Hf3Ti3Si4 (Amm2) by LDA → density of states within about 0.4 eV of the Fermi level 0.715 states/eV per atom
MoO3 (P4/nmm) by r²SCAN → shear modulus (Hill average) 75.70 GPa, Young's modulus (Hill average) 185.8 GPa, elastic constant C11 299.3 GPa, elastic constant C12 151.5 GPa, elastic constant C13 60.54 GPa, elastic constant C33 95.70 GPa
TiSi2C3 (Imm2), (010) surface, 9.6 Å film by PBEsol → ionization potential 5.61 eV
Zr2TaNbN4 (P3m1), neutral V_Nb, 32-atom simulation cell, with respect to the elemental phases by r2SCAN-L (remark: doubtful: it includes the strain energy of another functional's geometry) → formation energy 2.57 eV
TiNbZnSn (Pmmm), neutral Sn vacancy, 32-atom cell by r²SCAN → density of states within about 0.4 eV of the Fermi level 0.546 states/eV per atom
ScPd6Sn2 (P-62m) by r²SCAN → lattice constant a 7.484 Å, lattice constant c 3.114 Å
Rb2TiCl4Br2(101) (I4/mmm), film 11.7 angstroms in thickness by r²SCAN → surface energy 0.08 J/m²
rock salt HfC (Fm-3m), neutral V_Hf, 54-atom supercell by PBEsol (remark: doubtful: the cell's symmetry or starting geometry may have kept it from a lower structure) → density of states within about 0.4 eV of the Fermi level 0.222 states/eV per atom
WRh2Co (Ama2) by PBEsol → lattice constant a 4.251 Å, lattice constant b 9.232 Å, lattice constant c 5.332 Å
Mg2Pb3S3Se2 (R3m), (11-20) surface, 8.1 Å film by HSE06 (remark: doubtful: the cells may differ in a second way, such as a distortion that only some of them made, so their differences needn't come from the stated change) → electron affinity 2.97 eV
CuP4(010) (P21/c), film 9.7 angstroms in thickness by r²SCAN → computed band gap 0.00 eV
CdSnWO6(100) (P42nm), film 7.3 angstroms in thickness by GAM (remark: doubtful: it includes the strain energy of another functional's geometry) → surface energy 0.63 J/m²
TaNbMoP3 (Cm), neutral V_P (next to 2 Mo, 1 Nb and 3 Ta), 36-atom supercell by OFR2 → density of states within about 0.4 eV of the Fermi level 0.450 states/eV per atom
Sc6ZnTe2(10-10) (P-62m), film 6.7 angstroms in thickness by r²SCAN → surface energy 0.92 J/m²
KP2BiS6 (P21) by mTASK → computed widest gap near the Fermi level 3.347 eV, computed gap between filled and empty levels 3.347 eV [expt.: band gap 2.3 eV (powder, 295 K, UV-vis diffuse reflectance)]
Cr5P4 (I4/m), Mo_Cr (12-fold site), 1 of 15 replaced by r²SCAN → density of states within about 0.4 eV of the Fermi level 0.516 states/eV per atom